DFT results

TaMoS4 (space group R3m), neutral S vacancy (site 4 of 4), 24-atom cell, from the pure elements
functional: PET-OMAD-S (machine-learned potential)
remark: doubtful: it includes the strain energy of another functional's geometry
formation energy E_f: 3.27 eV

Ag7AuAlGeSb (space group Cm, no. 8)
functional: r²SCAN
D_calc: 9.889 g/cc
mean NN distance: 2.815 angstrom
unit-cell parameter a: 14.90 angstrom
cell parameter along the b axis: 4.115 angstrom
lattice constant c: 6.702 angstrom
cell angle beta (conventional cell): 106.6 deg

BaZrPd2Sb2 (11-20) (space group P-3m1, no. 164), 9.1 Å thick layer
functional: r²SCAN
mean NN distance: 2.783 angstrom
slab thickness between the outermost nuclei: 7.336 angstrom
smallest interatomic separation: 2.607 angstrom

layered perovskite Sr2RuO4 (space group I4/mmm, no. 139)
functional: HSE
density of states N(E) averaged over approximately EF ± 0.4 eV: 0.384 states/eV per atom

Na2LiTaS4 (space group P-42m, no. 111), point defect v_{Li}⁰, pure-element reservoirs, 32-atom supercell
functional: vdW-DF-cx
formation energy E_f: 3.76 eV

3R-CuAlO2, point defect Sb_{Cu}, 1 out of 13
functional: TM
net spin magnetization integrated over the cell: 1.999 μB
maximum atom-resolved spin moment: 0.323 μB

Sc3CoAl3Sn2 (10-10) (space group P-62m, no. 189), 18.0 Å thick layer
functional: vdW-DF3-opt1
density of states N(E) averaged over approximately EF ± 0.2 eV: 0.422 states/eV per atom

Zr2ZnIn (110) (space group P4/mmm, no. 123), 8.6 Å thick layer
functional: HSE
calculated energy gap: 0.00 eV

MgAu8Ga2 (110) (space group C2/m, no. 12), 7.7 Å thick layer
functional: PET-OMat-S (machine-learned potential)
specific surface energy: 0.77 J/m^2

SrTeF6 (100) (space group C2/m, no. 12), 4.5 Å thick layer
functional: r²SCAN
E_vac − E_CBM: 2.48 eV

β-PbO2 (space group P42/mnm), (001) surface, 3.4 Å film
functional: optPBE-vdW
E_vac − E_CBM: 6.90 eV

TaMoN (space group P4/nmm), V substituting for Ta, 1 in 8
functional: v2-sregTM
density of states N(E) averaged over approximately EF ± 0.4 eV: 0.310 states/eV per atom

wolframite-type ScNbO4, point defect As_{Sc}, 1 out of 4
functional: HISS
calculated largest energy gap near the Fermi level: 4.101 eV
calculated HOMO-LUMO gap: 4.101 eV
measured: undoped ScNbO4 (monoclinic wolframite-type, P2/c): band gap 4.8 eV (powder, UV-vis diffuse reflectance)

SrCaSiO4 (space group P21/m, no. 11), point defect Li_{i}⁰, 28-atom host supercell
functional: HSE
calculated largest energy gap near the Fermi level: 6.000 eV
calculated HOMO-LUMO gap: 0.000 eV

HgGa2Po4 (space group I-42m), Al substituting for Ga, 1 in 10
functional: vdW-DF2
remark: doubtful: it includes the strain energy of another functional's geometry
energy of substitution: -0.48 eV

Pb3SSe2 (space group P21/m), (100) surface, 14.8 Å film
functional: GGA-PBEsol
specific surface energy: 0.46 J/m^2

Pb4CdSTe4 (11-20) (space group R-3m, no. 166), 8.8 Å thick layer
functional: GGA-PBEsol
specific surface energy: 0.27 J/m^2

MoCu3Se4 (space group P-43m), Cl substituting for Se, 1 in 16
functional: MACE-MPA-0 (machine-learned potential)
energy of substitution: 0.15 eV

VNbO4 (space group P2/c), (001) surface, 7.5 Å film
functional: HSE
mean NN distance: 1.896 angstrom
slab thickness between the outermost nuclei: 6.622 angstrom
smallest interatomic separation: 1.812 angstrom

PtCuAl (space group F-43m, no. 216)
functional: GGA-PBEsol
remark: without LO-TO splitting
maximum zone-center phonon frequency (no LO-TO splitting): 273 cm⁻¹

LuPdAl (10-10) (space group P-62m, no. 189), 6.2 Å thick layer
functional: HSE
work function φ: 3.10 eV

CaAsSe3 (space group P1, no. 1)
functional: r²SCAN
ΔEf: -0.90 eV/atom

Li2MgI4 (space group Cmmm, no. 65), point defect Te_{I} (5-fold site), 1 out of 16
functional: HISS
calculated largest energy gap near the Fermi level: 2.563 eV
calculated HOMO-LUMO gap: 1.527 eV
net spin magnetization integrated over the cell: 1 μB
maximum atom-resolved spin moment: 0.515 μB

FeCoAl (space group P3m1), neutral Fe-on-Co antisite (14-fold site), 36-atom cell
functional: MS-PBEl
density of states N(E) averaged over approximately EF ± 0.4 eV: 0.646 states/eV per atom
spin polarization around the Fermi energy: -17.94 %
net spin magnetization integrated over the cell: 36.7 μB
maximum atom-resolved spin moment: 2.648 μB